First-principles data

With r2SCAN+rVV10, we obtain for AuGe₄Te₅ (#139) a calculated bandgap of 0.00 eV. Calculations on AuAgP₃ (#12) with HSE yield a calculated bandgap of 0.59 eV. Calculations on RbPdF4 (C2/c) with HSE yield a calculated bandgap of 2.45 eV. Calculations on Bi₁₄O₂₄Se (#1) with HSE yield a calculated bandgap of 3.84 eV. Calculations on Ru₆Sr₄O₁₈Cl (#197) with HSE yield a calculated bandgap of 0.58 eV. With HSE, we obtain for PbTlRbO₃ (#11) a calculated bandgap of 2.15 eV. Calculations on TiCe₃O₇ (#63) with HSE yield a calculated bandgap of 0.40 eV. With HSE, we obtain for Zr₃Dy₄O₁₂ (#2) (remark: 4f levels left out) a calculated bandgap of 5.83 eV. With HSE, we obtain for Ru₂MnCsO₈ (#2) a calculated bandgap of 1.80 eV. Calculations on NiCdRb₂F₆ (#225) with r2SCAN+U yield a calculated bandgap of 4.30 eV. Calculations on Bi2MgSnO6 (P21/c) with HSE yield a calculated bandgap of 4.04 eV. Calculations on Al₂Na₂Te₃S (#5) with HSE yield a calculated bandgap of 3.19 eV. Calculations on FeNiNaF₆ (#163) with HSE yield a calculated bandgap of 4.40 eV. With HSE, we obtain for LaTlSiS₄ (#4) a calculated bandgap of 3.43 eV. With HSE, we obtain for K2NpTiO6 (Fm-3m) a calculated bandgap of 3.25 eV. Calculations on Tc₂NiO₈ (#12) with HSE yield a calculated bandgap of 3.98 eV. Calculations on Sm₄O₄Se₃ (#38) with HSE (remark: 4f levels left out) yield a calculated bandgap of 2.14 eV. When Sm4O4Se3 (Amm2) is measured, the band gap is 1.9 eV (diffuse reflectance). With HSE, we obtain for EuAl2Br8 (P2/c) a calculated bandgap of 3.65 eV. With r²SCAN, we obtain for Pd₆Y₂Si (#166) a calculated bandgap of 0.00 eV. Calculations on Cd₂LiK₃F₉ (#164) with HSE yield a calculated bandgap of 0.00 eV. Calculations on Li5Mn2Fe3O10 (P-1) with HSE yield a calculated bandgap of 2.64 eV. Calculations on Sn2SeCl2 (R-3m) with HSE yield a calculated bandgap of 1.48 eV. Calculations on Mo₂BaK₂O₈ (#166) with HSE yield a calculated bandgap of 5.98 eV. With HSE, we obtain for Pt₄IrRh₃ (#139) a calculated bandgap of 0.00 eV.